Compound & Symmetry & System & Method & Remark & Result & measured \\
\hline
KMgAgTe2 & I-4m2, #119 & - & TASK & - & calculated E_gap 3.1 eV & - \\
Na2Mg2AsSb & P4mm, #99 & - & PBEsol & - & calculated minimum direct band gap 0.739 eV & - \\
Ti3InSi2 & P4/mmm, #123 & - & LDA & - & volume 15 Å³ per atom & - \\
CsLuS2 & P63/mmc & - & r2SCAN+D3(BJ)-ATM & - & volume 27 Å³ per atom & - \\
Lu4CS3 & I4/mmm, #139 & - & optB86b-vdW & - & average DOS within approximately ±0.2 eV of the Fermi level 0.280 states/eV per atom & - \\
CaB2ZrO6 & R-3c, #167 & - & PBEsol & - & static dielectric constant ε_0 12 & - \\
Ge5S2Se3 & R-3m, #166 & - & LDA & - & lowest ω_opt(Γ) (< 0 if imaginary) -102.3 cm^-1 & - \\
Co2PdNi2 & C2/m, #12 & - & r2SCAN & - & lowest ω_opt(Γ) (< 0 if imaginary) 161.8 cm^-1 & - \\
Ti3Pt3PbSi2 & Imm2, #44 & fixed Ti3Pt3GeSi2 cell & HSE06 & - & calculated E_gap 1.6 eV & - \\
SnSb2Te4 & R-3m, #166 & (0001)-plane biaxial strain: -1.2% & BEEF-vdW & - & volume 34 Å³ per atom & unstrained SnSb2Te4 (R-3m): volume 31.94 Å³/atom (diffraction) \\
Y2PdCdAl4 & Amm2 & - & AM05 & - & average DOS within approximately ±0.2 eV of the Fermi level 0.397 states/eV per atom & - \\
Hf2CP & P6_3/mmc, #194 & - & LDA & - & formation energy -1.2 eV atom⁻¹ & - \\
AcCuOTe & P4/nmm, #129 & - & r2SCAN+D3(BJ)-ATM & - & formation energy -2.1 eV atom⁻¹ & - \\
InCdBiBr6 & P312, #149 & - & rev-vdW-DF2 & - & volume 36 Å³ per atom & - \\
Au3Cu5 & Cmmm, #65 & +2.4% biaxial strain in (001), no Poisson relaxation & PBEsol & - & lowest ω_opt(Γ) (< 0 if imaginary) 62.28 cm^-1 & - \\
spinel Ge3N4 & - & +3% axial strain in the [111] direction & r2SCAN & without LO-TO splitting & highest phonon wavenumber at q = 0 (without LO–TO splitting) 826 cm^-1 & unstrained Ge3N4 (Fd-3m): highest zone-centre phonon 856 cm⁻¹ (powder, Raman spectroscopy) \\
MgAgCl3 & R-3, #148 & +4.5% biaxial strain in (0001), no Poisson relaxation & r2SCAN & without LO-TO splitting & highest phonon wavenumber at q = 0 (without LO–TO splitting) 269 cm^-1 & - \\
In2MnZnF6 & Fm-3m, #225 & - & PBEsol & - & Poisson's ratio (Voigt–Reuss–Hill average) 0.363; aggregate compressional wave velocity V_P 4.544 km/s; speed of sound (shear waves, polycrystal) 2.105 km/s; elastic Debye temperature θ_D 290.3 K & - \\
BaSiF6 & Fm-3m, #225 & - & SevenNet-0 (machine-learned potential) & - & formation energy -3.5 eV atom⁻¹ & BaSiF6 (R-3m): formation enthalpy -2894 kJ/mol (298 K) \\
KBaSb & P6_3/mmc, #194 & - & rev-vdW-DF2 & - & calculated minimum direct band gap 0.387 eV & - \\
CsCl-type SrCd & - & - & LDA & - & volume 30 Å³ per atom & volume 32.07 Å³/atom (diffraction) \\
Cu2GaBTe2Se2 & C2, #5 & - & PBEsol & - & aggregate compressional wave velocity V_P 4.425 km/s; speed of sound (shear waves, polycrystal) 2.388 km/s; elastic Debye temperature θ_D 286.0 K & - \\
SrBiBS4 & C2/m, #12 & +2.4% biaxial strain in (100), no Poisson relaxation & DD-r2SCANH & - & calculated E_gap 3.2 eV & - \\
BaLu2O4 & Fd-3m, #227 & - & PET-OMat-S (machine-learned potential) & - & elastic stiffness c11 106.3 GPa; elastic stiffness c12 114.9 GPa; elastic stiffness c44 -43.32 GPa & - \\
rutile SnO2 & P42/mnm & +1.6% uniaxial strain along [110], other dimensions held & PBEsol & - & lowest ω_opt(Γ) (< 0 if imaginary) 113.7 cm^-1 & - \\
Hf2Sn & Cmmm, #65 & - & HSE06 & - & volume 22 Å³ per atom & - \\
MnAu2Ga & Fm-3m, #225 & - & WC & - & average DOS within approximately ±0.2 eV of the Fermi level 0.428 states/eV per atom; average v_F 7.654 10⁵ m/s; spin polarization near the Fermi level -22.04 %; largest single-site spin moment (m_max) 3.794 Bohr magnetons & - \\
Nb6C2ON3 & Cm, #8 & (001)-plane biaxial strain: -2.4% & r2SCAN & - & a-axis lattice constant 10.31 Å; lattice constant b 5.717 Å; c lattice constant 5.252 Å; ρ_calc 7.791 g/cc; average nearest-neighbor distance ⟨d_NN⟩ 2.075 Å; d_min(C–first shell) 2.072 Å & - \\
TiSnPtSe6 & P312, #149 & under an applied pressure of 3 GPa & HSE06 & doubtful: the k-points may have missed a band edge, or a crossing of bands & calculated E_gap 0.4 eV & - \\
W3Mn & Cmmm, #65 & - & r2SCAN & without LO-TO splitting & highest phonon wavenumber at q = 0 (without LO–TO splitting) 253 cm^-1 & - \\
Mg2CuGaSe4 & I-42m, #121 & - & PET-OMAD-S (machine-learned potential) & without LO-TO splitting & highest phonon wavenumber at q = 0 (without LO–TO splitting) 298 cm^-1 & - \\
Ti3Pb & Cmcm & - & PBEsol & - & average DOS within approximately ±0.4 eV of the Fermi level 1.231 states/eV per atom; VRH shear modulus G 33.19 GPa; Young's modulus E in the Hill approximation 91.02 GPa; largest normal-mode wavenumber at the simulation cell's Brillouin-zone center 269.7 cm^-1; Poisson's ratio (Voigt–Reuss–Hill average) 0.371; aggregate compressional wave velocity V_P 4.465 km/s & - \\